MgZnF4 [P-42_1m, #113], (001) biaxial strain, ε = +3% by DFT (PBE) → V/N 12 A^3/atom
Ga3AlAs4 [P3m1, #156] by PET-MAD-S 1.6 (machine-learned potential) → V/N 23 A^3/atom
SiGe [P3m1] by GFN1-xTB (tight binding) → V/N 23 A^3/atom
Mg4S2SeTe [P3m1, #156] by DFT (PBE) → V/N 27 A^3/atom
Bi-II by RPBE → V/N 36 A^3/atom; vs experiment: Bi (R-3m): volume 34.99 Å³/atom (4 K, diffraction)
AlGa4As5 [R3m, #160] by PBE+D3 → V/N 23 A^3/atom
Ba2ZrTiO6 [P4/mmm, #123], (001) biaxial strain, ε = -1.2% by rigid-ion Morse (force field) → V/N 14 A^3/atom
Sr2NbPbO6 [P4/mmm] by DFT (PBE) → V/N 15 A^3/atom
HfTiO4 [Cm, #8] by MACE-MPA-0 (machine-learned potential) → V/N 13 A^3/atom
Hf2Nb2CN3 [Pm], +1.5% biaxial strain in the (001) plane by PET-OMat-S (machine-learned potential) → V/N 12 A^3/atom
antiperovskite Co3InN by DFT (PBE) → V/N 11 A^3/atom
orthorhombic BaI2 [Pnma, #62] by r2SCAN+D3(BJ) → V/N 42 A^3/atom; vs experiment: volume 42.18 Å³/atom (diffraction)
MgCdSe2 [P3m1], P3m1 order with 25% unlike pairs by PET-OMat-S (machine-learned potential) → V/N 28 A^3/atom
rhombohedral Sb [R-3m], at 3 GPa by PET-OMat-S (machine-learned potential) → V/N 30 A^3/atom; vs experiment: Sb (R-3m) at ambient pressure: volume 30.14 Å³/atom (diffraction)
Mg2CrGaO5 [P6_3/mmc, #194] by PBE+U → V/N 11 A^3/atom
Zr2PtNi [P4/mmm, #123] by DFT (PBE) → V/N 18 A^3/atom
Ta2VN3 [P-6] by optB88-vdW → V/N 11 A^3/atom
GeSi13 [R3m], +1% biaxial strain in the (0001) plane by Tersoff (force field) → V/N 21 A^3/atom
AlWMo [Imm2, #44], under an applied pressure of 16 GPa by DFT (PBE) → V/N 15 A^3/atom
Mn [Im-3m, #229] by SevenNet-0 (machine-learned potential) (remark: not the ground state) → V/N 11 A^3/atom; vs experiment: Mn (I-43m): volume 12.21 Å³/atom (298 K, diffraction)
In3Al2As2Sb3 [Imm2], -0.75% biaxial strain in the (001) plane by DFT (PBE) → V/N 31 A^3/atom
Cs2NaYCl6 [Fm-3m] by PET-OMat-S+D3(BJ) (machine-learned potential) → V/N 31 A^3/atom; vs experiment: volume 30.97 Å³/atom (diffraction)
cubic Rb2KInF6 by PET-MAD-S 1.6 (machine-learned potential) → V/N 19 A^3/atom; vs experiment: volume 18.78 Å³/atom (298 K, diffraction)
Au2ClBr [Amm2, #38] by PET-MAD-S 1.6 (machine-learned potential) → V/N 22 A^3/atom
Pb2HfNbO6 [P4mm, #99] by SevenNet-l3i5 (machine-learned potential) → V/N 14 A^3/atom
MnVAs2 [P-3m1] by PET-OMat-S (machine-learned potential) → V/N 16 A^3/atom
cubic SrTiO3 [Pm-3m], +2% biaxial strain in the (110) plane by rigid-ion Morse (force field) → V/N 12 A^3/atom; vs experiment: unstrained SrTiO3 (Pm-3m): volume 11.85 Å³/atom (diffraction)
InAlPAs [Pmm2, #25] by r2SCAN meta-GGA → V/N 24 A^3/atom
In2PAs [P-4m2, #115], (110) biaxial strain, ε = +2% by GFN1-xTB (tight binding) → V/N 28 A^3/atom
MgZnO2 [R3m], -0.8% biaxial strain in the (0001) plane by PBE+D3 → V/N 12 A^3/atom
Fe3O4 [Fd-3m, #227], under an applied pressure of 8 GPa by SevenNet-l3i5 (machine-learned potential) → V/N 11 A^3/atom; vs experiment: Fe3O4 (Fd-3m) at ambient pressure: volume 10.54 Å³/atom (12 K, diffraction)
BiFe2AlO6 [R3], -4.5% biaxial strain in the (0001) plane by DFT (PBE) → V/N 11 A^3/atom